[DFT (PBEsol)] rhombohedral HgHfO3 in R-3c: hole effective mass mh* harmonically averaged over directions = 3.573 m₀, G_Hill = 70.42 GPa, E_Hill = 187.6 GPa, highest phonon frequency at q = 0 for the cell used in the calculation = 749.9 cm^-1, Poisson's ratio (Voigt–Reuss–Hill average) = 0.332, speed of sound (longitudinal, polycrystalline) = 5.050 km/s
[SevenNet-l3i5 (machine-learned potential)] CsRb3S2 in P-4m2: lowest zone-centre optic mode frequency (negative when imaginary) = 27.16 cm^-1
[DFT (PBEsol)] orthorhombic TiZrGe in Ima2: V/N = 18 Å³/atom
[DFT (r2SCAN)] trigonal In4Al2AsSb5 in P3m1, (0001) plane strained biaxially by +2% (remark: without LO-TO splitting): highest-frequency Γ mode without LO–TO splitting = 313 cm^-1
[DFT (PBEsol)] hexagonal BaCaSe2 in P6_3/mmc: heat of formation = -2.0 eV atom⁻¹
[DFT (PBEsol)] triclinic CsGaTe2 in P-1: V/N = 40 Å³/atom; vs experiment: CsGaTe2 (C2/c): volume = 38.40 Å³/atom (diffraction)
[DFT (r2SCAN)] orthorhombic MoGaO4 in Cmmm: electronic DOS in a window of about ±0.2 eV centered on the Fermi energy = 0.207 states/eV per atom
[HSE12s] triclinic Cs3RbTlBr5 in P1 (remark: doubtful): hole effective mass mh* harmonically averaged over directions = 1.724 m₀
[hybrid DFT (HSE06)] orthorhombic Rb2Li2TeSe in Imma, under uniaxial strain of +1% in the [001] direction: V/N = 30 Å³/atom
[SOGGA] orthorhombic Mg5S2Se3 in Imm2: heat of formation = -1.2 eV atom⁻¹
[Stillinger-Weber (force field)] Cd2Zn2Se3Te in C2: G_Hill = 30.12 GPa, E_Hill = 77.48 GPa, Poisson's ratio (Voigt–Reuss–Hill average) = 0.286, speed of sound (longitudinal, polycrystalline) = 4.229 km/s, speed of sound (shear waves, polycrystal) = 2.315 km/s, elastic-constant Debye temperature TD = 257.5 K
[hybrid DFT (HSE06)] trigonal CaMgZn2Al2 in P-3m1, keeping the BaMgZn2Al2 lattice: electronic DOS in a window of about ±0.2 eV centered on the Fermi energy = 0.371 states/eV per atom